MgO (Fm-3m), at 3 GPa | PBE+D3 | electron effective mass 0.35 m₀
CdI2-type tin diselenide | DFT-LDA (remark: without LO-TO splitting) | highest optical phonon frequency at Γ 243 cm⁻¹
In$_4$Sb$_3$P (P$\bar{4}$3m, cubic) | PET-OMAD-S (machine-learned potential) | empirically estimated Vickers hardness 2.973 GPa | polycrystalline longitudinal elastic wave velocity v$_l$ 3.642 km s⁻¹ | polycrystalline transverse sound velocity 1.885 km s⁻¹ | Debye temperature from elastic wave velocities 197.8 K
Ga$_3$Al$_2$Sb$_5$ (C2, monoclinic) | GGA-PBEsol (remark: doubtful: it includes the strain energy of another functional's geometry) | ΔH$_f$ -0.13 eV/atom
PbTiCSe (R3m, rhombohedral), +1.5% biaxial strain in the (0001) plane, other dimensions held | rev-vdW-DF2 | mean nearest-neighbour (NN) spacing 2.169 Å | shortest Ti–X distance (X in the first shell) 1.849 Å | distance from Ti to its farthest first-shell neighbor 1.849 Å
beta-LiPb (Pm-3m) | r²SCAN | DOS near E$_F$ (about ±0.2 eV) 0.326 states/eV per atom | avg. Fermi velocity v$_F$ 15.08 10⁵ m/s | G$_{VRH}$ 13.65 GPa | Hill-averaged Young's modulus 36.27 GPa | elastic stiffness constant C$_{11}$ 48.95 GPa | elastic stiffness constant C$_{12}$ 28.49 GPa
PbGe (F$\bar{4}$3m, cubic) | DFT-LDA | bulk elastic modulus 45 GPa
wolframite-type zinc tungstate, -2% biaxial strain in the (100) plane | GGA-PBE | total energy per atom referenced to zero strain 7.171 meV/atom | average in-plane stress (σ$_{xx}$ + σ$_{yy}$)/2 (tensile > 0) -4.841 GPa
TlSbO$_2$ (P4mm, tetragonal), -2.25% biaxial strain in the (001) plane, other dimensions held | PBE+D3(BJ) | ε$_s$ 17.1
ZrTi$_2$Hf$_2$N$_5$ (R3m, rhombohedral) | r²SCAN | density 9.396 g/cm3 | mean nearest-neighbour (NN) spacing 2.197 Å | cell length a 3.133 Å | unit-cell parameter c 38.28 Å | average distance from the Hf site to its 6 nearest neighbors 2.230 Å
NbRu$_2$Ti (Fm$\bar{3}$m, cubic) | rSCAN | average volume per atom 15.1 Å³/atom
Sc$_5$In$_2$N$_7$ (C2/m, monoclinic) | r²SCAN | ΔH$_f$ -1.54 eV/atom
PdS$_2$ (palladium disulfide) (Pbca, orthorhombic), -3% uniaxial strain along [001], other dimensions held | PBE+D3(BJ) | distance from S to its farthest first-shell neighbor 2.347 Å
CaTiFe$_4$ (F$\bar{4}$3m, cubic) | MACE-MPA-0 (machine-learned potential) | G$_{VRH}$ 43.07 GPa | Hill-averaged Young's modulus 114.4 GPa | elastic stiffness constant C$_{11}$ 153.5 GPa | elastic stiffness constant C$_{12}$ 89.41 GPa | elastic stiffness constant C$_{44}$ 52.51 GPa
Sr2PtTeO6 (I4/m), +0.75% biaxial strain in the (100) plane | GGA-PBE | unit-cell parameter c 8.433 Å | density 7.055 g/cm3 | mean nearest-neighbour (NN) spacing 2.191 Å | shortest Pt–X distance (X in the first shell) 2.067 Å | distance from Pt to its farthest first-shell neighbor 2.105 Å | strain perpendicular to the (100) plane -0.812 %
Fe$_3$Al (triiron aluminide) (Fm$\bar{3}$m, cubic), on the lattice of Fe3Ga | GGA-PBE | lowest zone-center optical phonon frequency (negative if imaginary) 197.5 cm⁻¹
MgS (magnesium sulfide) (F$\bar{4}$3m, cubic), +1.5% uniaxial strain along [111] | r²SCAN | cell length a 5.676 Å | density 2.048 g/cm3 | mean nearest-neighbour (NN) spacing 2.455 Å | shortest Mg–X distance (X in the first shell) 2.455 Å | distance from Mg to its farthest first-shell neighbor 2.466 Å | mean transverse strain ε$_{trans}$ -0.402 % [observed: unstrained MgS (Fm-3m): density = 2.68 g/cm³ (pycnometry); unstrained MgS (zincblende, F-43m): a = 5.62 Å]
ZrTiVN3 (P-3m1), P-3m1 order with 33% unlike pairs | PET-OMAD-S (machine-learned potential) | G$_{VRH}$ 129.6 GPa | Hill-averaged Young's modulus 333.8 GPa | highest Γ-point phonon frequency of the simulation cell 608.2 cm⁻¹ | relative energy E$_{rel}$ (reference: P3m1 ordering) 1.887 meV/atom | isotropic Poisson ratio (VRH) 0.288 | polycrystalline longitudinal elastic wave velocity v$_l$ 8.154 km s⁻¹
InGaSSe (P-3m1), +2.4% biaxial strain in the (0001) plane | PBE+D3(BJ) (remark: without LO-TO splitting) | highest optical phonon frequency at Γ 288 cm⁻¹
W6RhPt (P4/mmm), +1% biaxial strain in the (001) plane | LAK | DOS near E$_F$ (about ±0.2 eV) 0.790 states/eV per atom
PdFe$_2$ (Fmmm, orthorhombic) | PET-OMat-S (machine-learned potential) (remark: without LO-TO splitting) | highest optical phonon frequency at Γ 260 cm⁻¹
TiGeSi (C2/c, monoclinic) | BLYP | DOS near E$_F$ (about ±0.2 eV) 0.379 states/eV per atom
TiS$_2$ (titanium disulfide) (P$\bar{3}$m1, trigonal), -1.5% biaxial strain in the (0001) plane | DFT-LDA | average volume per atom 16.8 Å³/atom [observed: unstrained TiS2 (P-3m1): volume = 19.14 Å³/atom (diffraction)]
3R-molybdenum diselenide, +1.5% biaxial strain in the (0001) plane | PBE+D3(BJ) (remark: without LO-TO splitting) | highest optical phonon frequency at Γ 341 cm⁻¹ [observed: MoSe2 (bilayer, P63/mmc): highest zone-centre phonon = 354 cm⁻¹ (few layers, 2 layers, 4 K, near-resonant Raman)]